Calculated properties

PBE+U run on CaMn4Ni3O12 (Im-3, no. 204) finished: largest spin moment on one atom = 3.050 μB
r2SCAN run on CdO4V2 (I4_1/a, no. 88) finished: largest spin moment on one atom = 1.860 μB; vs observed: CdO4V2 (I41/amd): ordered moment 1.19 μB (powder, for V)
rVV10 run on CuF2 (Pbca), +1% uniaxial strain along [100] finished: largest spin moment on one atom = 0.640 μB, energy relative to the unstrained cell = 0.252 meV/atom, uniaxial stress, positive in tension = 0.696 GPa; vs observed: unstrained CuF2 (monoclinic distorted rutile, P21/c): ordered moment 0.75 μB (for Cu, neutron powder diffraction)
PBEsol run on LiMnPO4 (R-3) (remark: not the ground state) finished: largest spin moment on one atom = 4.466 μB, energy relative to the Pnma structure = 75.06 meV/atom; vs observed: LiMnPO4 (olivine, Pnma): ordered moment 5.2 μB (for Mn, neutron diffraction)
PBE+U run on AgO4VZn (P4_122, no. 91) finished: largest spin moment on one atom = 0.000 μB
r2SCAN run on CaF12K4Ni3 (Cmmm, no. 65) finished: largest spin moment on one atom = 1.770 μB
rSCAN run on MnCl2 (P-3m1) (remark: not the ground state) finished: largest spin moment on one atom = 4.480 μB
PBE run on La2FeAlO6 (P4/mmm), at 10 GPa (remark: doubtful) finished: largest spin moment on one atom = 2.064 μB
PBE+U run on Al8Cr3LiO17 (Cm, no. 8) finished: largest spin moment on one atom = 2.900 μB
PBE+U run on O8Se2VY (Aem2, no. 39) finished: largest spin moment on one atom = 0.000 μB
PBE run on ZnNi3O4 (R-3m) finished: largest spin moment on one atom = 1.326 μB
HSEsol run on cubic perovskite F3MnRb finished: largest spin moment on one atom = 4.600 μB
PBE+U run on Co3Eu3Zn (Cmcm, no. 63) finished: largest spin moment on one atom = 6.830 μB
PBE run on Li2O3V (Cc, no. 9), spins alternating (001) planes finished: largest spin moment on one atom = 0.542 μB, energy relative to the ferromagnetic start = 98.68 meV per V atom
PBE+U run on CoF6NiZn (P4_2nm, no. 102) finished: largest spin moment on one atom = 2.790 μB
r2SCAN run on O6OsV2 (P4_2/mnm, no. 136) finished: largest spin moment on one atom = 1.660 μB
PBE run on Nb3Fe8Ga (P3m1) finished: largest spin moment on one atom = 1.530 μB
r2SCAN run on CrK2O15Ta5 (Cmmm, no. 65) finished: largest spin moment on one atom = 3.170 μB
PBE+U run on F11Hf2KNi (C2/m, no. 12) finished: largest spin moment on one atom = 1.860 μB
PBE+U run on HgNaO4V (Cmcm, no. 63) finished: largest spin moment on one atom = 0.000 μB
PBEsol run on M'-GdO4Ta, +2% biaxial strain in the (001) plane finished: largest spin moment on one atom = 6.786 μB, energy relative to the unstrained cell = 7.334 meV/atom, mean in-plane stress, positive in tension = 4.883 GPa
PBE+U run on Al2Ni3O8Ti (Pmc2_1, no. 26) finished: largest spin moment on one atom = 1.780 μB
PBEsol+U run on CoO (I-4m2, no. 119), +2.4% shear strain between [110] and [001] finished: largest spin moment on one atom = 2.548 μB; vs observed: unstrained CoO (Fm-3m): ordered moment 3.864 μB (for Co, 100 K, neutron powder diffraction)
LDA+U run on CrAsS4, sheet, +0.75% biaxial strain in its plane (remark: not the ground state) finished: largest spin moment on one atom = 3.101 μB
PBE run on Ni2Ti3V (Fd-3m, no. 227) finished: largest spin moment on one atom = 0.000 μB
HSE06 run on NbO4V (I-4m2, no. 119), spins ferromagnetic finished: largest spin moment on one atom = 1.852 μB
r2SCAN run on CdHgO7V2 (Ima2, no. 46) finished: largest spin moment on one atom = 0.000 μB
revTPSS run on HfO4V (P-4m2, no. 115) finished: largest spin moment on one atom = 1.042 μB
r2SCAN run on Cl2Cu, 2D sheet, -1.5% uniaxial strain in its plane, at right angles to a shortest lattice vector finished: largest spin moment on one atom = 0.545 μB
PBE+U run on Co3Cu2MoO8 (R-3m, no. 166) finished: largest spin moment on one atom = 2.560 μB
PBE+U run on LuNi2O4 (C2/m, no. 12) finished: largest spin moment on one atom = 1.660 μB
PBE+U run on Eu2Zn5Pb (Cmcm) finished: largest spin moment on one atom = 6.760 μB